Computed values

1. Mo3B2 (P4/mbm): DFT (PBEsol) formation energy from the elements -0.43 eV atom⁻¹
2. AsOF (P2₁, monoclinic): DFT-LDA formation energy from the elements -1.67 eV atom⁻¹
3. Sr₂ZrSnO₆ (Fm-3m, cubic): LDA+U V/N 13.5 Å3/atom
4. Na₂Ge₂Se₅ (P2₁/c, monoclinic): HSE06 hybrid DFT computed smallest direct gap 2.838 eV, orientationally averaged effective hole mass (harmonic average) 3.810 m_0
5. Ir₂Ni (P-3m1, trigonal), (11-20) in-plane biaxial strain of -1.5%: DFT (PBEsol) mean density of states in a window of roughly ±0.2 eV centred on EF 1.248 states/eV per atom, average Fermi velocity 4.063 10⁵ m/s, ΔE vs. the undeformed cell 12.59 meV atom⁻¹, half-trace of the in-plane stress tensor (compression negative) -10.45 GPa
6. Cu₂TiS₃ (Cc, monoclinic): PET-OMAD-S (machine-learned potential) V/N 17.9 Å3/atom
7. CaLi₄P₂ (R-3m, rhombohedral): HSE06 hybrid DFT formation energy from the elements -0.92 eV atom⁻¹
8. C4H10Br2CuN10 (P-1): r²SCAN+rVV10 magnetic moment 0.04 μB/atom
9. Mg4SSe3 (Amm2): r2SCAN meta-GGA formation energy from the elements -1.51 eV atom⁻¹
10. Zr2NiAu (Pmc21): r2SCAN meta-GGA V/N 18.6 Å3/atom
11. AuZnAs (P4/nmm, tetragonal): RPA@r²SCAN configurational energy (F-43m ordering taken as zero) 78.17 meV atom⁻¹
12. VWMoMn (P4₂/mmc, tetragonal), under uniaxial strain of +1% in the [001] direction: r2SCAN meta-GGA average strain perpendicular to the loading direction -0.232 %
13. Ba₂Zn₂PSbO (Cm, monoclinic): SevenNet-0+D3(BJ) (machine-learned potential) (remark: doubtful: it relaxed to a cell whose proportions differ from the given one's by over 8%) V/N 24.0 Å3/atom
14. Hf₈SiC₃ (R-3m, rhombohedral): SevenNet-l3i5 (machine-learned potential) C44 27.79 GPa, Poisson's ratio νH in the Hill approximation 0.317, polycrystalline longitudinal sound velocity 3.682 km/s, aggregate shear-wave velocity VS 1.906 km/s, θD from elastic constants 240.8 K
15. ZrGeO₄ (zirconium germanate) (I-4m2, tetragonal): OFR2 formation energy from the elements -2.51 eV atom⁻¹
16. Co₈BC₃ (C2/m, monoclinic), ferromagnetically ordered: r2SCAN meta-GGA mean density of states in a window of roughly ±0.4 eV centred on EF 0.754 states/eV per atom, electron spin polarization in an energy window around EF -53.79 %, maximum site-projected spin moment 0.858 μB
17. Co₄In₃Ge (P4/mmm, tetragonal), under 10 GPa: PBEsol+DMFT computed electronic band gap 0.00 eV
18. InGa₂NAs₂ (P3m1, trigonal): revTPSS mean density of states in a window of roughly ±0.4 eV centred on EF 0.135 states/eV per atom
19. Ni2VTaO6 (R3): DFT (PBEsol) V/N 10.0 Å3/atom
20. Sr2LuIn3O8 (R-3m): DFT (PBEsol) computed smallest direct gap 2.039 eV
21. AgGaTe₂ (silver gallium telluride) (I-42d, tetragonal), under 1 GPa: MS0 V/N 29.4 Å3/atom [observed: AgGaTe2 (I-42d) at ambient pressure: volume = 29.51 Å³/atom (diffraction)]
22. Ni₂W₂Si₃Ge (P4mm, tetragonal), sheared by +4.5% between the [100] and [001] axes: optB88-vdW mean density of states in a window of roughly ±0.2 eV centred on EF 0.736 states/eV per atom
23. chalcopyrite lithium gallium selenide: DFT (PBEsol) V/N 23.0 Å3/atom [observed: LiGaSe2 (Pna21): volume = 22.98 Å³/atom (diffraction)]
24. Hg8SeTe7 (R3m): DFT (PBEsol) formation energy from the elements -0.15 eV atom⁻¹